First-principles data

Compound; Symmetry; System; Method; Remark; Result; experiment
Cd2Pt6Si; C2/m, no. 12; -; DFT-PBEsol; -; Cd-site bond length averaged over the 17 nearest neighbours 3.162 Å; -
Sr2Pt4Si3; I-4m2, no. 119; -3% biaxial strain in the (100) plane; DFT (LDA); -; calculated electronic band gap 0.00 eV; -
SrNi3B; Imma; -; DFT-HSE06; -; Debye temperature derived from elastic moduli 370.9 K; -
BaSiP2O8; C2/m, no. 12; -1.6% biaxial strain in the (001) plane; DFT-PBEsol; -; calculated min. direct gap 5.607 eV; -
Cd2Al2Te5; P-3m1, no. 164; -; rev-vdW-DF2; -; E_form -0.33 eV per atom; -
fluorite-type PtAl2; Fm-3m; -; RPA@r2SCAN; -; E_form -0.90 eV per atom; formation enthalpy -252 kJ/mol (quoted from the de Boer and Pretorius compilations)
Sb4As2TeS3; Cm, no. 8; -0.8% uniaxial strain along [010]; HSE06+D3; -; "longest Sb–neighbour distance in the first coordination sphere 2.816 Å; mean transverse normal strain 0.340 %"; -
C10H10Cl4N2Pt; C2/m, no. 12; -; HISS; doubtful; orientationally averaged effective hole mass (harmonic average) 5.087 m_e; -